Computed values

1. BeCN2 [I-4m2], -2% uniaxial strain along [001]: DFT-HSE06 computed band gap Eg 5.10 eV
2. CdHg3STe3 [No. 38], +0.8% (001) biaxial strain: HISS computed band gap Eg 0.48 eV
3. Zr4Co4ZnAg [No. 12]: DFT (LDA) computed band gap Eg 0.00 eV
4. β-SeO2 [Pmc21], +0.8% biaxial strain in the (001) plane: HSE06+D3(BJ) computed band gap Eg 5.23 eV
5. BaAu2BP [I4mm]: HISS computed band gap Eg 0.00 eV
6. RbScIn2Cl6 [No. 146]: mBEEF computed band gap Eg 3.20 eV
7. KPbF3 [No. 59]: DD-r2SCANH computed band gap Eg 7.45 eV
8. NaScS2 [No. 160], using the NaAlS2 cell parameters: DFT-PBEsol computed band gap Eg 1.12 eV
9. wurtzite ZnO: DD-r2SCANH computed band gap Eg 3.28 eV; vs observed: band gap 3.35 eV (wurtzite, 300 K, direct)
10. Mg3Zn2O5 [No. 166], external pressure of 6 GPa: GW (G₀W₀@r2SCAN) computed band gap Eg 5.60 eV
11. Ga3AlP4 [No. 38]: DD-RSH-CAM computed band gap Eg 2.30 eV
12. wurtzite AlN, shear strain of +3.38% between the [0001] and [11-20] directions: BEEF-vdW computed band gap Eg 4.18 eV; vs observed: unstrained AlN (2H, P63mc): band gap 6.2 eV (direct)
13. Nb2TaRh [No. 123]: WC computed band gap Eg 0.00 eV
14. GaAl2PBi2 [Imm2]: sX-LDA computed band gap Eg 0.00 eV
15. Co3Ga2B2 [No. 65]: HSEsol computed band gap Eg 0.00 eV
16. Mo2Si3C5 [R3m]: revTPSS computed band gap Eg 0.00 eV
17. LaHfNO2 [No. 24]: HISS computed band gap Eg 4.08 eV; vs observed: LaHfNO2 (Pnma): band gap 3.35 eV
18. BaCu2O2 [No. 141], shear strain of +2.25% between the [001] and [100] directions: DFT-r2SCAN computed band gap Eg 1.57 eV
19. Hf2Pt2AlSb [No. 122]: DFT-r2SCAN computed band gap Eg 1.15 eV
20. Sc4SnO8 [C2/m]: r2SCAN+D3(BJ) computed band gap Eg 4.41 eV
21. CaO [P63/mmc]: DFT-HSE06 computed band gap Eg 4.84 eV; vs observed: CaO (Fm-3m): band gap 6.9 eV (direct, from optical data)
22. Sr2SCl2 [R-3m]: B1WC computed band gap Eg 4.89 eV
23. Cd5ZnSeS3Te2 [No. 8], -3% (010) biaxial strain: rev-vdW-DF2 computed band gap Eg 0.56 eV
24. La5SbP4 [No. 71]: DFT (LDA) computed band gap Eg 0.00 eV